DFT results

Task: estimate the HSE with exact exchange tuned to Koopmans' condition for each design result for an excess hole in strained corundum-type Ga2O3 (ε = +3%, −3%).
Answer: EST 0.630 eV, hopping barrier 0.0973 eV, optical ionization energy 2.21 eV and residual energy E_res once the hole has left 0.000 eV

Task: estimate the HSE06+D3 result for eitelite Na2Mg(CO3)2.
Answer: calculated minimum vertical gap between the valence and conduction bands 6.81 eV, calculated density 2.83 g/cc and energy relative to competing phases -8 meV per atom
In the lab, it shows a density of 2.737 g/cm³ (eitelite).

Q: What does r2SCAN+rVV10 give for epsilon-ZrH2 in I4/mmm?
A: The mean atomic volume is 9.1 Å3/atom.
In experiments on it, the volume is 9.09 Å³/atom (diffraction).

Task: estimate the r²SCAN result for copper(II) dichromate in #15 (remark: the magnetic order is undecided).
Answer: site magnetic moment (max.) 0.66 μB, magnetic polarization J 0.00 T and energy change from FM to the most stable non-FM ordering 0.0 meV per magnetic atom

Task: estimate the HSE result for copper thiophosphate in #121.
Answer: calculated minimum vertical gap between the valence and conduction bands 1.58 eV

Q: What does GGA-PBE give for AcIr3Cu2 intermetallic in #191?
A: The total magnetic moment per atom is 0.00 Bohr magnetons per atom.

Task: estimate the r2SCAN+rVV10 result for inverse perovskite Ba3SiO.
Answer: E_f -1.45 eV/atom

Task: estimate the r2SCAN+rVV10 result for a (100) slab of Lu2MgOs intermetallic in #225.
Answer: WF 3.28 eV

Task: estimate the r²SCAN result for HfIrGa intermetallic in #189 (remark: the magnetic order is undecided).
Answer: site magnetic moment (max.) 0.18 μB, magnetic polarization J 0.02 T, Fermi-level spin polarization magnitude 47 % and energy change from FM to the most stable non-FM ordering 2 meV per magnetic atom

Task: estimate the PBE-D4 result for SiO2 of TON topology incorporating 6 CF2 bridging units.
Answer: bulk modulus 35.4 GPa, zero-frequency dielectric constant 3.93 and binding energy Eb of adsorbed H2O 40.2 kJ mol⁻¹

Task: estimate the HSE result for rubidium germanium iodide in #33.
Answer: calculated minimum vertical gap between the valence and conduction bands 1.96 eV

Task: estimate the r²SCAN result for the (001) surface of CaNi2Ge2 in I4/mmm (no spin).
Answer: γ_surf 1.19 J/m2